DFT (r2SCAN) gives CsYLuF7 in Amm2 (remark: doubtful) a hole conductivity effective mass (directional harmonic mean) of 6.600 m0.
SCAN+rVV10 gives B20 nickel monosilicide in P213, No. 198 (under biaxial strain of -1% in the (001) plane) a calculated bandgap energy of 0.0 eV. Measurements on unstrained NiSi (Pnma) find a band gap of 0 eV (metallic, no gap).
optB88-vdW gives PbGe4Si in P3m1 a DOS within ~0.2 eV of E_F of 0.109 states/eV per atom.
DFT-PBEsol predicts that Ga3AlPAs3 in Pmm2, No. 25 (under biaxial strain of -1.5% in the (001) plane) has a strain-induced change in total energy of 3.802 meV atom⁻¹ and a mean biaxial stress (tension positive) of -1.876 GPa.
r2SCAN+D3(BJ) predicts that TeP2O6F2 in P-3, No. 147 has a calculated lowest direct bandgap of 4.264 eV.
HLE17 gives CaZnSi2N4 in I-4, No. 82 a m_e* of 0.35 m0.
PET-OMat-S (machine-learned potential) predicts that Cr4NiGaS8 in F-43m, No. 216 has a G_H of 46.44 GPa, an isotropic Young's modulus in the Voigt–Reuss–Hill (VRH) scheme of 117.1 GPa, an elastic constant C11 of 137.2 GPa, an elastic constant C12 of 53.95 GPa, an elastic constant C44 of 49.96 GPa and a Hill-averaged Poisson ratio of 0.261.
DFT (r2SCAN) gives ordered AlP0.8As0.2 in I-4m2, No. 119 (under 1 GPa pressure) a unit-cell edge length a of 3.885 Å, a length of lattice vector c of 27.43 Å, a mass density of 2.676 g/cm³, a mean nearest-neighbour distance of 2.373 Å, a min. Al–1NN distance of 2.367 Å and a maximum first-shell Al–neighbour separation r_max of 2.423 Å.
DFT (r2SCAN) predicts that CoNiZn2 in P4/mmm, No. 123 has a net magnetic moment μ of 0.4 μB/atom.
SOGGA gives Hf2ZrS6 in Cm (+2% uniaxial strain along [100]) a strain-induced change in total energy of 2.513 meV atom⁻¹ and a uniaxial stress (tension positive) of 1.927 GPa.
DSH predicts that 1T-hafnium disulfide in P-3m1, No. 164 (+3% strain along [1-100], no Poisson relaxation) has a calculated lowest direct bandgap of 2.751 eV.
DFT-PBEsol gives KRbH2F4 in I422 a lowest zone-centre optic mode frequency (negative when imaginary) of 83.56 cm-1, an ε_∞ (isotropic average) of 1.968, a mean long-wavelength refractive index of 1.403 and a refractive index difference n_e − n_o of -0.019.
DFT (r2SCAN) gives Rh4Pt in I4/m, No. 87 (same cell size and shape as Rh4Ni) (remark: without LO-TO splitting) a highest Γ-point phonon frequency of 247 cm-1.
PET-MAD-S 1.6 (machine-learned potential) predicts that RbTlI2 in R3m has a bulk modulus B_0 of 12 GPa.
hybrid DFT (HSE06) gives TiNiCoAl in F-43m, No. 216 (under 8 GPa pressure) a DOS within ~0.2 eV of E_F of 0.623 states/eV per atom and a mean Fermi velocity ⟨v_F⟩ of 3.773 10⁵ m/s.
DFT (r2SCAN) gives PtPd2Si4 in R-3m, No. 166 (under 3 GPa pressure) a calculated bandgap energy of 0.0 eV.
optB86b-vdW predicts that Mg2LuAg in F-43m, No. 216 (same cell size and shape as Mg2LaAg) has a DOS within ~0.2 eV of E_F of 0.709 states/eV per atom and a mean Fermi velocity ⟨v_F⟩ of 5.283 10⁵ m/s.
r2SCAN0 gives AuSiAs in R3m, No. 160 a calculated lowest direct bandgap of 2.855 eV.
PET-OMat-S+D3(BJ) (machine-learned potential) gives delafossite silver aluminate in R-3m, No. 166 (under biaxial strain of +0.5% in the (0001) plane) a cell volume per atom of 11 Å³/atom. As measured, unstrained AgAlO2 (P63/mmc) has a volume of 11.09 Å³/atom (diffraction).
DFT-PBEsol predicts that NbIr2 in Cmcm, No. 63 has a ΔE_f of -0.5 eV per atom.
DFT (LDA) gives Y4InGa3Se2 in Pm, No. 6 (remark: doubtful: it includes the strain energy of another functional's geometry) a ΔE_f of -1.2 eV per atom.
PET-OMat-S+D3(BJ) (machine-learned potential) predicts that BaSr2Mg6N6 in P-31m, No. 162 has a ΔE_f of -0.8 eV per atom.
rev-vdW-DF2 predicts that Ni2Al3 in I4/mmm has a ΔE_f of -0.5 eV per atom. Measurements on Ni2Al3 (δ, P-3m1) find a formation enthalpy of -282.6 kJ/mol.
LC-ωPBE predicts that Hf2GePtS8 in C2/m, No. 12 (same cell size and shape as Hf2SnPtS8) has a calculated bandgap energy of 5.7 eV.